Simulation summary

formula & symmetry & functional & formation energy [eV/atom] & observed \\
\hline
B19 TiPt & - & HSE06, corrected for spin-orbit coupling & -1.03 & - \\
defect chalcopyrite ZnGa$_2$S$_4$ & - & revTPSS & -0.71 & - \\
OsO$_4$ & C2/c & vdW-DF-cx & -1.00 & formation enthalpy = -94.2 kcal/mol (yellow, 298 K) \\
ZrSeS & P3m1 & HSE06 & -1.65 & - \\
Ag2GeS3 & Cmc21 & revPBE+D3 & -0.20 & formation enthalpy = -198 kJ/mol (298 K, EMF) \\
L12 Cu$_3$Au & Pm$\bar{3}$m & r2SCAN, corrected for spin-orbit coupling & -0.05 & formation enthalpy = -29 kJ/mol, or -0.074 eV/atom (320 K) \\
vacancy-ordered double perovskite Cs$_2$SnBr$_6$ & Fm$\bar{3}$m & vdW-DF3-opt2 & -1.29 & - \\
trigonal LiNbO$_3$ & - & MS2 & -2.64 & formation enthalpy = -1342 kJ/mol, or -2.782 eV/atom (rhombohedral, powder, 298 K, oxide melt solution calorimetry with thermochemical cycle) \\
beta-Ga$_2$O$_3$ & - & r2SCAN & -2.09 & formation enthalpy = -1083.5 kJ/mol (298 K) \\
Nb2C & Pnma & r2SCAN+rVV10 & -0.60 & Nb2C (α, orthorhombic): formation enthalpy = -191.5 kJ/mol \\
Zn2MoO4(TeO3) & P21 & optB86b-vdW & -1.66 & - \\
Y$_5$Sn$_3$ & P6$_3$/mcm & r2SCAN0 & -0.92 & formation enthalpy = -582.4 kJ/mol (calorimetry) \\